## FeCo8Ir3B4 (Pm)
r2SCAN results
G-modulus: 103 GPa
modulus of elasticity: 274 GPa

## Sr2La2NiTa2N7 (#71)
PBEsol results
G-modulus: 57 GPa
modulus of elasticity: 147 GPa

## FeNb2O3 (P4/mmm)
r2SCAN results
G-modulus: 129 GPa
modulus of elasticity: 328 GPa

## IrOs2O6 (P42/mnm)
PBEsol results
G-modulus: 100 GPa
modulus of elasticity: 270 GPa

## TiTa3C4 (#221)
r2SCAN results
G-modulus: 235 GPa
modulus of elasticity: 568 GPa

## Nb4Fe7Si (#164)
r2SCAN+rVV10 results
G-modulus: 100 GPa
modulus of elasticity: 254 GPa

## ZrAuGa (F-43m)
r2SCAN results
G-modulus: 54 GPa
modulus of elasticity: 143 GPa

## NaInPo2 (#166)
r2SCAN results
G-modulus: 16 GPa
modulus of elasticity: 39 GPa

## VAsO4 (#14)
r2SCAN+U results
G-modulus: 37 GPa
modulus of elasticity: 96 GPa

## Fe4CoBe2Si (#140)
r2SCAN results
G-modulus: 93 GPa
modulus of elasticity: 235 GPa

## W4CrCo6Si (#166)
PBEsol results
G-modulus: 176 GPa
modulus of elasticity: 445 GPa

## LiSiB6 (Cmce)
r2SCAN results
G-modulus: 150 GPa
modulus of elasticity: 347 GPa

## Fe2Ir4ZnAl (#123)
r2SCAN results
G-modulus: 120 GPa
modulus of elasticity: 311 GPa

## 3R-niobium disulphide (#160)
r2SCAN+rVV10 results
G-modulus: 31 GPa
modulus of elasticity: 78 GPa

## Mg3MoN4 (C2/m)
r2SCAN results
G-modulus: 138 GPa
modulus of elasticity: 334 GPa

## perovskite barium zirconium trisulfide
r2SCAN results
G-modulus: 31 GPa
modulus of elasticity: 77 GPa
experiment: Young's modulus 84.2 GPa (single crystal, nanoindentation)

## Mg2Zr5O12 (#2)
r2SCAN results
G-modulus: 76 GPa
modulus of elasticity: 200 GPa

## Cs3MnI5 (#140)
r2SCAN+U+rVV10 results
G-modulus: 7 GPa
modulus of elasticity: 17 GPa

## bismuth diselenide (#12)
r2SCAN+D4 results
G-modulus: 9 GPa
modulus of elasticity: 25 GPa

## ScMn2GaGe (#107)
r2SCAN results
G-modulus: 42 GPa
modulus of elasticity: 109 GPa

## Cu2ZnO4 (#141)
r2SCAN+U results
G-modulus: 40 GPa
modulus of elasticity: 106 GPa

## Mn3PtH (P-4m2)
r2SCAN results
G-modulus: 58 GPa
modulus of elasticity: 149 GPa

## La2PdAs2 (#194)
r2SCAN results
G-modulus: 43 GPa
modulus of elasticity: 110 GPa

## Li3Ba3BeB23 (#99)
r2SCAN results
G-modulus: 113 GPa
modulus of elasticity: 264 GPa

## silver(I) selenide (#87)
r2SCAN results
G-modulus: 5 GPa
modulus of elasticity: 13 GPa

## NaZrON (#59)
r2SCAN+rVV10 results
G-modulus: 89.6 GPa
modulus of elasticity: 218 GPa

## YMgRh3Zn (#160)
r2SCAN results
G-modulus: 48 GPa
modulus of elasticity: 130 GPa

## kagome iron monostannide (#191)
r2SCAN results
G-modulus: 52 GPa
modulus of elasticity: 133 GPa

## TbMoFe11 (#44)
r2SCAN results
G-modulus: 77 GPa
modulus of elasticity: 197 GPa

## Rb2SiF6 (Fm-3m)
r2SCAN+rVV10 results
G-modulus: 10.4 GPa
modulus of elasticity: 27.5 GPa

## NaMn2NS (#99)
r2SCAN results
G-modulus: 25 GPa
modulus of elasticity: 64 GPa

## hexagonal titanium diboride
r2SCAN results
G-modulus: 266.5 GPa
modulus of elasticity: 596 GPa
experiment: shear modulus 241 GPa (ceramic, ultrasonic velocity), Young's modulus 540 GPa (ceramic, density 4.5 g/cm3)